Ni$_2$GaBi (Pmn2$_1$, #31) by PBEsol => density of electronic states g(E) within roughly 0.2 eV on either side of the Fermi level 0.614 states/eV per atom
IrPt$_2$NiSi$_4$ (Pm, #6), (100) in-plane biaxial strain of -0.75% by PBE => density of electronic states g(E) within roughly 0.2 eV on either side of the Fermi level 0.253 states/eV per atom, E$_{strain}$ 1.819 meV atom⁻¹, mean biaxial stress (tension positive) -2.389 GPa
GeSi$_4$C$_4$Sn (Imm2, #44) by PBE+D3(BJ) => density of electronic states g(E) within roughly 0.2 eV on either side of the Fermi level 0.094 states/eV per atom
VFe$_2$Al (Fm-3m, #225), (110) in-plane biaxial strain of -2% by PBE (remark: without LO-TO splitting) => ω$_{max}$(Γ) 403 cm⁻¹
lithium arsenide (P6$_3$/mmc, #194) by vdW-DF2 => theoretical E$_g$ 1.00 eV
IrCo2NiSi4 (Pm) by PBE => theoretical E$_g$ 0.00 eV
Sr$_2$TiFeO$_6$ (P4/mmm, #123) by r2SCAN+rVV10 => theoretical E$_g$ 0.00 eV
GeSiO4 (Cc), +2% biaxial strain in the (100) plane by revTPSS => E$_{strain}$ 0.352 meV atom⁻¹, mean biaxial stress (tension positive) 0.566 GPa
Cd3MgS2Se2 (Cmm2) by MACE-MPA-0+D3(BJ) (machine-learned potential) => compression modulus 50 GPa
Hf$_5$CN$_4$ (R-3m, #166) by MS2 => density of electronic states g(E) within roughly 0.2 eV on either side of the Fermi level 0.291 states/eV per atom
T1-phase sodium niobium oxide, (001) in-plane biaxial strain of -3% by SevenNet-0 (machine-learned potential) => volume 11.8 Å³/atom [experiment: unstrained NaNbO3 (Pbcm): volume 11.89 Å³/atom (diffraction)]
In$_2$GaPSb$_2$ (Imm2, #44) by MACE-MPA-0 (machine-learned potential) => compression modulus 49 GPa